Computed values

DFT-HSE06 run on CaV2O6 [I4/mmm] finished: calculated energy band gap = 2.05 eV
harmonic phonons (r²SCAN+U, with PBEsol+U's Born charges) run on LiBeCr(PO₄)₂ [P3, #143] finished: minimum Γ-point optical phonon frequency using r2SCAN with a Hubbard U correction (imaginary modes negative) = 160 1/cm, r2SCAN+U wavenumber of the highest optical mode at Γ excluding the non-analytical term = 1353 1/cm, lowest phonon frequency at cell-doubling wave vectors (r2SCAN+U, negative if imaginary) = 74 1/cm, r2SCAN+U most negative phonon frequency (0 if no imaginary modes) = 0 1/cm, upper limit of the r²SCAN+U phonon spectrum = 1411 1/cm, average vibrational frequency from r2SCAN with a Hubbard U correction = 543 1/cm
DFT-r2SCAN run on (112̄0) Nd₃Dy₃Pb₂C₂ surface [R3̄m, #166] finished: specific surface energy = 1.18 J m⁻²
DFT-HSE06 run on HfB₂O₅ [P4/nbm, #125] finished: calculated Eg (direct) = 6.86 eV
an optimally tuned hybrid (PBE-based) run on LiMgP₇ [P2₁3, #198] finished: calculated optimally tuned hybrid-functional separation between the lowest direct gap and the fundamental gap = 0.24 eV, tuned short-range Hartree–Fock exchange fraction = 22.1 %, mean-square spread of the Wannier orbital chosen for optimal tuning = 4.83 Å²
DFT-r2SCAN run on Hf2ZrO3 [P-62m] finished: shear modulus G = 136 GPa, E = 339 GPa
DFT-PBEsol run on BaThN4 [C2] finished: K0 = 105 GPa
DFT-r2SCAN run on 2H-silicon carbide [P6₃mc, #186] finished: V/N = 10.3 Å3/atom [measured: volume = 10.34 Å³/atom (diffraction)]
DFT-r2SCAN run on BeAl₂SiO₆ [I4₁/amd, #141] finished: shear modulus G = 150 GPa, E = 368 GPa
r²SCAN+rVV10 run on Hg₄As₆O₁₁ [C2/c, #15] finished: formation energy = -1.00 eV atom⁻¹
DFT-r2SCAN run on Sr₄NiIn [P1̄, #2], wavelength: 633, thickness: 10 finished: smallest eigenvalue of the plasma frequency tensor = 0.95 eV, median-to-maximum ratio of the plasma frequencies along the three principal axes = 0.88, optical reflectance for 633 nm light = 54 %, −Re(ε)/Im(ε) at a wavelength of 633 nm = 0.28, L* value = 78, red–green coordinate a* = 0.00
DFT-r2SCAN run on Rb₈AuIn₁₁ [R3̄c, #167], temperature: 300 finished: κL along the highest-κ direction at 300 K (r2SCAN, BTE) = 0.20 W/(m·K), average lattice thermal conductivity κL at 300 K without isotope scattering (Boltzmann transport equation, r2SCAN) = 0.19 W/(m·K), r2SCAN BTE 4ph share of heat-carrying phonon scattering at T = 300 K = 13.4 %, MFP below which phonons contribute 50% of κ_lat at 300 K (r²SCAN, BTE) = 14.9 nm, lattice thermal conductivity along the a axis at 300 K from the Boltzmann transport equation with r2SCAN = 0.18 W/(m·K), lattice thermal cond. κ_latt ∥ b (T = 300 K, r2SCAN, Boltzmann eq.) = 0.18 W/(m·K)
r²SCAN+U run on Cs₄KNiO₄ [P2₁/c, #14] finished: V/N = 25.9 Å3/atom
r²SCAN+rVV10 run on (0001) NaSc₂PS₂ surface [P3̄m1, #164] finished: specific surface energy = 0.80 J m⁻²
AMSET without the carriers' screening of phonons (r²SCAN's bands fitted to HSE06's, with spin-orbit coupling) run on sulvanite-type copper vanadium selenide, temperature: 300, bands: hse06, carriers: electrons, doping: 19 finished: electron mobility at 300 K (AMSET) = 30 cm²/Vs, AMSET electron mobility along the second-best axis at 300 K = 30 cm²/Vs, relative contribution of polar optical phonons to electron scattering in the pure crystal at 300 K = 71 %, 1/τ_POP (electrons, pure crystal, 300 K) = 19.3 per ps, AMSET-calculated mobility at 300 K for an electron concentration of 10¹⁹ cm⁻³ = 13 cm²/Vs, electrical conductivity σ calculated with AMSET for 10¹⁹ cm⁻³ electron doping at 300 K = 21 S/cm
DFT-r2SCAN run on Mg2Si [Fm-3m], (111) surface finished: specific surface energy = 0.67 J m⁻²